{"compound": "HfPd5", "space_group": "Cmmm", "method": "PBEsol", "lowest optical phonon at the zone centre (negative if imaginary) [cm⁻¹]": 115.3}
{"compound": "Al1 Ir4 Si2 Sn1 Sr4", "space_group": "I4mm, No. 107", "method": "MACE-MPA-0 (machine-learned potential)", "shear modulus (Hill average) [GPa]": 30.83, "Young's modulus (Hill average) [GPa]": 74.44, "highest zone-centre vibration of the computed cell [cm⁻¹]": 303.1, "energy of mixing from Sr2Ir2AlSi and Sr2Ir2SnSi in the P4mm structure [meV/atom]": -0.527, "Poisson's ratio (Hill average)": 0.207, "longitudinal speed of sound in a polycrystal [km/s]": 3.353}
{"compound": "Cu2 Sc3 Zr1", "space_group": "P4/mmm, No. 123", "method": "HSE06", "volume [Å³/atom]": 20}
{"compound": "La1 Lu2 Zn1", "space_group": "P4mm, No. 99", "method": "rev-vdW-DF2", "density of states within about 0.2 eV of the Fermi level [states/eV per atom]": 1.058, "mean Fermi velocity [10⁵ m/s]": 2.948}
{"compound": "ScAgS2", "space_group": "R-3m", "method": "r2SCAN", "volume [Å³/atom]": 23}
{"compound": "As1 Be1 Li1", "space_group": "P63/mmc, No. 194", "method": "PBEsol", "volume [Å³/atom]": 15, "experiment": "As1 Be1 Li1 (P4/nmm): volume = 14.57 Å³/atom (diffraction)"}
{"compound": "Ga3 In1 P3 Sb1", "space_group": "P3m1, No. 156", "system": "at 1 GPa", "method": "HSE06", "calculated smallest direct gap [eV]": 0.372}
{"compound": "Ca2 Cd1 Se2 Te2 Zn1", "space_group": "Pmm2, No. 25", "method": "MACE-MPA-0+D3(BJ) (machine-learned potential)", "volume [Å³/atom]": 33}
{"compound": "Zn2Cd3HgO6", "space_group": "P1", "method": "MACE-MPA-0+D3(BJ) (machine-learned potential)", "transverse speed of sound in a polycrystal [km/s]": 1.668, "elastic Debye temperature [K]": 227.7}
{"compound": "Al1 B1 N2", "space_group": "P-4m2, No. 115", "method": "PBEsol", "volume [Å³/atom]": 8}
{"compound": "CuAu-ordered CuGaS2", "space_group": "P-4m2", "method": "GW (G0W0@r2SCAN)", "calculated smallest direct gap [eV]": 1.326, "experiment": "CuGaS2 (I-42d): band gap = 2.53 eV"}
{"compound": "Al4 Rh2 Ru1", "space_group": "Cmmm, No. 65", "method": "rSCAN", "density of states within about 0.2 eV of the Fermi level [states/eV per atom]": 0.354}
{"compound": "As1 Bi1 Ca1 O6", "space_group": "P312, No. 149", "system": "-0.5% biaxial strain in the (11-20) plane", "method": "HSE06", "calculated smallest direct gap [eV]": 3.441}
{"compound": "Ga4 Hf1 Sc3 Ta4", "space_group": "I4mm, No. 107", "system": "-1.5% uniaxial strain along [100]", "method": "SevenNet-0 (machine-learned potential)", "remark": "without LO-TO splitting", "highest zone-center phonon [cm-1]": 197}
{"compound": "Ca1 In2 O4", "space_group": "Cmcm, No. 63", "system": "+0.5% biaxial strain in the (100) plane", "method": "SevenNet-l3i5+D3(BJ) (machine-learned potential)", "volume [Å³/atom]": 13}
{"compound": "As2 Ga6 N3 P1", "space_group": "P31m, No. 157", "method": "r2SCAN+D3(BJ)+SOC", "density of states within about 0.4 eV of the Fermi level [states/eV per atom]": 0.085}
{"compound": "Ag2 Cu1 Pt3", "space_group": "P-3m1, No. 164", "method": "r2SCAN+SOC", "calculated band gap [eV]": 0.0}
{"compound": "Li2 P1 Rb1 S3 Se1", "space_group": "Cm, No. 8", "method": "r2SCAN", "mean distance from S to its nearest neighbour [Å]": 2.051, "mean distance from Se to its nearest neighbour [Å]": 2.216}
{"compound": "Al1 In1 Sb2", "space_group": "P-4m2, No. 115", "system": "-0.8% biaxial strain in the (001) plane", "method": "MS0", "volume [Å³/atom]": 32}
{"compound": "Al3 Cu1 Ni1 Pt1 Zr3", "space_group": "P-6, No. 174", "method": "PBEsol", "remark": "doubtful: the average over energy may be far from the value at the Fermi level itself, and can even change the other way", "density of states within about 0.2 eV of the Fermi level [states/eV per atom]": 0.511}
{"compound": "Ga1 O4 Ta1", "space_group": "C2/m, No. 12", "method": "HSE06", "calculated band gap [eV]": 5.8, "experiment": "Ga1 O4 Ta1 (P2/c): band gap = 4.61 eV (powder, diffuse reflectance)"}
{"compound": "In5PAs4", "space_group": "I-4m2", "method": "SevenNet-l3i5+D3(BJ) (machine-learned potential)", "bulk modulus [GPa]": 56}
{"compound": "Mo1 P1", "space_group": "P-6m2, No. 187", "method": "PBEsol+DMFT", "largest lasting moment of a d shell in the paramagnet [μB]": 0.094, "largest instantaneous moment of a d shell [μB]": 1.716, "mass enhancement of the quasiparticles": 1.090}
{"compound": "Au5 Rh3 Ta4", "space_group": "Cm, No. 8", "method": "HSE06", "volume [Å³/atom]": 16}